DFT results

DFT-r2SCAN predicts that interstitial F in In2Se2S (I41md) has a relaxation volume of one F interstitial of -17.0 Å³ and a change in total magnetic moment of the cell on adding one F atom of 0.00 μB. DFT-r2SCAN predicts that Ca3Cu2Al7 (R-3m) has an average formation energy E_f for a vacancy set of 1.18 eV. r2SCAN+U predicts that SrBi3Fe3TiO12 (P1) has a D_calc of 7.49 g/cm^3 and an energy above the convex hull of competing phases of 18 meV atom⁻¹. r2SCAN+rVV10 gives Sc3Bi2Se (Fddd) a degree of elongation of the equilibrium particle shape of 1.01, a flatness of the minimum-surface-energy crystal shape of 1.01, a largest {hkl} Wulff area fraction of 66 %, a weighted surface energy γ̄ (Wulff shape) of 0.599 J m⁻², an energy of formation of a 5 nm nanocrystal of -1.018 eV atom⁻¹ and a sphericity Ψ of the equilibrium particle shape of 0.81. DFT-r2SCAN predicts that Nb3W5 (Im-3m) has a compression modulus of 266 GPa. r2SCAN+rVV10 predicts that BiAsTe3 (P21/m) has a lightest principal electron mass of 0.17 mₑ, an electron effective mass in the heaviest direction of 0.92 mₑ, a vertical energy gap from the conduction band edge to the next band up of 0.90 eV, a minimum energy separation to the next conduction band for states near the CBM of 0.27 eV, an abs(E_c↑ − E_c↓) of 0.00 eV and a smallest principal effective mass of holes of 0.39 mₑ. r2SCAN+rVV10 gives Ag4CdGe2S7 (Cc) a D_calc of 4.88 g/cm^3, an energy above the convex hull of competing phases of 6 meV atom⁻¹ and an energy of cohesion of 3.48 eV atom⁻¹. r2SCAN+rVV10 gives CeInSb2 (C2221) (remark: the magnetic order is undecided) a max. atomic moment of 0.95 μB, a spontaneous magnetization of 0.10 T, an absolute value of the spin polarization at E_F of 50 % and a magnetic energy difference ΔE = E_other − E_FM (lowest-energy other order) of 0.0 meV per magnetic atom. DFT-r2SCAN gives the (21-30) surface of Er3GeN2 (P63/mmc) a surface energy γ of 1.48 J m⁻². DFT-r2SCAN gives Ti2P5O16 (P2/c) a compression modulus of 37 GPa. HSE06 with spin-orbit coupling where it matters, at 300 K gives BaCdP (C2/m) a m*_DOS,h (HSE06) of 2.23 mₑ. DFT-HSE06 gives Hg3SeS2 (Cc) a calculated band-gap energy of 0.17 eV. DFT-r2SCAN gives K2Pb2O3 (I213) an E_form of -1.42 eV atom⁻¹. r2SCAN+rVV10 gives Ag3PbSe4 (I-42m) a compression modulus of 54 GPa. DFT-r2SCAN predicts that Cu2InAlTe4 (I-4) has a clamped-ion permittivity ε_∞ computed with the r2SCAN functional of 9.87. QSGW predicts that AgScSe2 (P-3m1) has a minimum vertical gap E_g,dir in qsGW of 2.53 eV. DFT-r2SCAN predicts that Ta3Al2C (P4132) has a D_calc of 11.50 g/cm^3, an energy above the convex hull of competing phases of -3 meV atom⁻¹, an energy of cohesion of 6.97 eV atom⁻¹ and a D(E_F) of 0.28 per eV per atom. the RPA on parting layers (on PBEsol's orbitals, with r2SCAN+D4's spacing and relaxation) predicts that TbBiTe3 (R3m) has an exfoliation energy in the random phase approximation of 18.7 meV/Å^2. DFT-r2SCAN gives Cu13Si2 (P-1) an E_form of -0.03 eV atom⁻¹. r2SCAN+rVV10 gives the (110) Co8Pt surface (I4/mmm) a surface energy γ of 2.62 J m⁻². r2SCAN+rVV10 gives a neutral Sn vacancy in La3PtSn (Pnma) (Sn-rich) a defect formation energy of 2.77 eV. DFT-HSE06 gives Nd2Pt2O7 (Fd-3m) a V/N of 12.7 Å³ per atom. When it is measured, the volume is 12.80 Å³/atom (diffraction). a learned potential, on slabs that it relaxed and DFT didn't predicts that Y4C5 (Pbam) has an area-weighted surface energy of the Wulff shape (MLIP-relaxed slabs, no DFT relaxation) of 1.41 J m⁻², an area fraction of the dominant facet family in the Wulff shape (MLIP-relaxed slabs, no DFT relaxation) of 34 %, a Wulff shape flatness (MLIP-relaxed slabs, no DFT relaxation) of 1.29, an elongation of the Wulff construction from slabs optimized with a machine learning interatomic potential but not with DFT of 1.12 and an equilibrium morphology sphericity (slabs optimised by ML potential, not by DFT) of 0.92. DFT-r2SCAN predicts that monoclinic potassium hexafluoroyttrate has a D_calc of 2.88 g/cm^3, an energy above the convex hull of competing phases of 22 meV atom⁻¹ and an energy of cohesion of 4.77 eV atom⁻¹. DFT-r2SCAN predicts that Ti2Nb2C3 (R-3m) has a shear modulus G of 154 GPa and a Young's modulus (Y) of 382 GPa. DFT-HSE06 predicts that LiBeP (P4/nmm) has an E_form of -0.66 eV atom⁻¹. DFT-r2SCAN gives LiRu3Al4 (Pmmm) a compression modulus of 167 GPa. a hydrogen-like model (on r2SCAN+rVV10's band mass) gives Te-site I (ITe) in Bi4Te3S3 (R3m) (remark: a hydrogen-like estimate) a depth of the defect donor level from the conduction band edge (HSE06 hybrid functional) of 0.00 eV and an ionisation energy of the defect's deepest level with respect to the nearer band edge (HSE06) of 0.00 eV. DFT-r2SCAN gives CaCuSi2 (P21/m) a D_calc of 3.76 g/cm^3, an energy above the convex hull of competing phases of 34 meV atom⁻¹, an energy of cohesion of 4.26 eV atom⁻¹ and a D(E_F) of 0.18 per eV per atom. DFT-r2SCAN predicts that dinickel trioxide (R-3c) has a degree of elongation of the equilibrium particle shape of 1.07, a flatness of the minimum-surface-energy crystal shape of 1, a weighted surface energy γ̄ (Wulff shape) of 1.20 J m⁻² and an energy of formation of a 5 nm nanocrystal of -0.977 eV atom⁻¹. r2SCAN+rVV10 gives melilite-type Sr2Al2SiO7 a D_calc of 3.84 g/cm^3 and an energy of cohesion of 6.35 eV atom⁻¹. B3LYP gives Zn16AsO15 (Cm) an E_form of -1.49 eV atom⁻¹.